Computed values

| crystal | symmetry | system | method | remark | result | measured |
|---|---|---|---|---|---|---|
| monoclinic Na2ScCoO4 | P2/m | - | r2SCAN+rVV10 | - | computed smallest direct gap 1.480 eV | - |
| triclinic C14H10As4 | P-1 | - | HSE06+D3(BJ) | - | computed smallest direct gap 1.646 eV | - |
| C11H15AgCl2N2O2 | P1 | - | TASK | - | computed smallest direct gap 1.026 eV | - |
| rhombohedral Al7NP3As3 | R3m | keeping the Ga7NP3As3 lattice | HSE | - | computed smallest direct gap 0.878 eV | - |
| monoclinic HfWO5 | Pm | +1% biaxial strain parallel to (001) | HSE06@PBE | - | computed smallest direct gap 3.328 eV | - |
| monoclinic LuTaSe4 | P2/c | under 1 GPa | HSE12s | - | computed smallest direct gap 1.202 eV | - |
| cubic PbH4 | I-43m | - | HSE06+D3 | - | computed smallest direct gap 5.849 eV | - |
| scheelite scandium orthovanadate | - | -1% biaxial strain parallel to (001) | HSE | - | computed smallest direct gap 4.114 eV; energy difference ΔE with respect to the unstrained lattice 2.493 meV per atom; ⟨σ_∥⟩ (tension positive) -3.648 GPa | unstrained ScVO4 (I41/amd): optical gap = 3.49 eV (77 K, lowest band of the luminescence excitation spectrum) |
| AsCl3 | R-3 | - | HSE06+D3 | - | computed smallest direct gap 5.102 eV | - |
| trigonal Ca2AsI | P3m1 | - | GW (G0W0@PBE) | - | computed smallest direct gap 3.039 eV | - |
| NaLaTi2O6 | P4/mmm | -1.6% uniaxial strain along [110] | PBEsol+U | - | computed smallest direct gap 2.729 eV | - |
| rhombohedral In3GaTeSe3 | R3m | -1.6% [11-20] uniaxial strain | rev-vdW-DF2 | doubtful: the gap is so narrow that the bands may be crossed or inverted | computed smallest direct gap 0.024 eV | - |
| tetragonal In2Al4P3Sb3 | P-4m2 | - | DFT-LDA | - | computed smallest direct gap 0.343 eV | - |
| Na2MgH4 | I4/mmm | - | r2SCAN0 | - | computed smallest direct gap 6.163 eV | - |
| rhombohedral trisilver arsenate | R3c | [11-20] axis strained by +1%, remaining dimensions unchanged | GGA-PBEsol | doubtful: the gap is so narrow that the bands may be crossed or inverted | computed smallest direct gap 0.177 eV | unstrained Ag3AsO4 (P-43n): band gap = 1.55 eV (powder, diffuse reflectance) |
| orthorhombic Au2MgGeS4 | Pmn2_1 | - | HSE | - | computed smallest direct gap 2.272 eV | - |